Computed values

BaLaNO (R3m, #160), -1.6% biaxial strain in the (0001) plane
functional: DFT (r2SCAN)
volume per atom: 19.5 Å³/atom

chalcopyrite silver indium selenide (I-42d, #122), +0.5% biaxial strain in the (110) plane
functional: DFT (r2SCAN)
volume per atom: 28.2 Å³/atom
measured: unstrained AgInSe2 (I-42d): volume 27.00 Å³/atom (diffraction)

bismuth (Bi) (Pnma, #62), started as P21/m
functional: SCAN+rVV10
remark: doubtful
volume per atom: 33.3 Å³/atom
measured: Bi (R-3m): volume 35.38 Å³/atom (diffraction)

SrReF6 (R-3m)
functional: TM
volume per atom: 13.4 Å³/atom

tin disulfide (SnS2) (P2_1/c, #14), -3% biaxial strain in the (100) plane
functional: rev-vdW-DF2
volume per atom: 25.5 Å³/atom

Hf5Mn4Co (P4/mmm)
functional: HSE12s
remark: doubtful: it relaxed to a cell whose proportions differ from the given one's by over 8%
volume per atom: 18.1 Å³/atom

intermetallic Ru4IrNi (P3m1, #156)
functional: DFT (r2SCAN)
volume per atom: 13.2 Å³/atom

Ti2Co6B (Fm-3m)
functional: DFT (r2SCAN)
volume per atom: 10.8 Å³/atom

Ga7AlTe3Se5 (P3m1, #156)
functional: PET-OMAD-S+D3(BJ) (machine-learned potential)
volume per atom: 24.8 Å³/atom

Zn4CdS3Se2 (R3m, #160)
functional: DFT (r2SCAN)
volume per atom: 18.0 Å³/atom

HfCuIr2Co2Al2 (P-4m2, #115), +3% biaxial strain in the (001) plane
functional: DFT (r2SCAN)
volume per atom: 13.8 Å³/atom

Rb2NaP (rubidium sodium phosphide) (P6_3/mmc, #194)
functional: DFT-LDA
volume per atom: 31.0 Å³/atom

Ba6MgAu (I4/mmm)
functional: hybrid DFT (HSE06)
volume per atom: 51.6 Å³/atom

intermetallic Ba2Cu6In (P-3m1, #164)
functional: hybrid DFT (HSE06)
volume per atom: 21.2 Å³/atom

pyrite-type lead dioxide
functional: TM
volume per atom: 13.1 Å³/atom
measured: PbO2 (P42/mnm): volume 13.88 Å³/atom (diffraction)

CoPdSn2 (P-3m1)
functional: vdW-DF
volume per atom: 20.2 Å³/atom

Pb2ZnF6 (lead zinc fluoride) (I4/mmm, #139)
functional: DFT (PBEsol)
volume per atom: 13.7 Å³/atom

ScInS3 (scandium indium sulfide) (Cmc2_1, #36)
functional: r2SCAN+D3(BJ)
volume per atom: 23.2 Å³/atom

LiCrSe2 (lithium chromium selenide) (P-3m1, #164)
functional: DFT (PBEsol)
volume per atom: 17.7 Å³/atom

InGa3N3Sb (P3m1, #156)
functional: DFT (PBEsol)
volume per atom: 16.3 Å³/atom

rutile titanium dioxide (P4_2/mnm, #136)
functional: Buckingham (force field)
volume per atom: 10.1 Å³/atom
measured: volume 10.39 Å³/atom (300 K, diffraction)

α-chromium, -1% biaxial strain in the (001) plane
functional: DFT (PBEsol)
volume per atom: 11.0 Å³/atom
measured: unstrained Cr (Im-3m): volume 11.99 Å³/atom (diffraction)

HfNb6C2N5 (Imm2, #44)
functional: TM
volume per atom: 11.0 Å³/atom

intermetallic Ta5Fe (Cmmm, #65), spins alternating (010) planes
functional: DFT (PBEsol)
volume per atom: 16.4 Å³/atom

CoAu4Ni2Cu (P4mm)
functional: EAM (force field)
volume per atom: 14.1 Å³/atom

Ni7Ge2Si2 (P3m1)
functional: MACE-MPA-0 (machine-learned potential)
volume per atom: 12.1 Å³/atom

1T-HfSe2 (P-3m1), -1.5% uniaxial strain along [0001]
functional: rev-vdW-DF2
volume per atom: 24.5 Å³/atom

Zr2VNiGe2 (P-4m2)
functional: DFT-LDA
volume per atom: 15.6 Å³/atom

NbGeSi2O8 (Pm)
functional: DFT (PBEsol)
volume per atom: 9.1 Å³/atom

Ti2MoS4Se2 (P3m1)
functional: rev-vdW-DF2
volume per atom: 20.0 Å³/atom

LiNbIrAl (P-42m), -1.6% biaxial strain in the (100) plane
functional: DFT (r2SCAN)
volume per atom: 14.5 Å³/atom

intermetallic Cu4Ag3In3Sn2 (R3m, #160)
functional: PET-OMat-S (machine-learned potential)
volume per atom: 20.5 Å³/atom